Simulation summary

compound	symmetry	system	functional	remark	cell volume per atom [Å3/atom]	experimental value
Cd₄Mg₂S₃Se₃	P3m1, trigonal	under 3 GPa	SevenNet-0 (machine-learned potential)	-	25.6	-
Ti₃W₅	Im3̄m, cubic	-	EAM (force field)	-	16.4	-
AsCdInS	R3m, rhombohedral	-0.75% uniaxial strain parallel to [0001]	MACE-MPA-0 (machine-learned potential)	-	28.0	-
InZn	P6₃/mmc, hexagonal	-	DFT (PBEsol)	-	20.7	-
CGe₃Pb₄	P4̄m2, tetragonal	under biaxial strain of +3% in the (001) plane	HSEsol	-	27.9	-
Ag₂Cu₂Sn	I4mm, tetragonal	-	DFT (PBEsol)	doubtful: it relaxed to a cell whose proportions differ from the given one's by over 8%	16.0	-
tetragonal PTO	P4mm, tetragonal	-	r2SCAN meta-GGA	-	13.0	volume 12.68 Å³/atom (298 K, diffraction)
CoNiPt₂	C2/m, monoclinic	-	EAM (force field)	-	12.8	-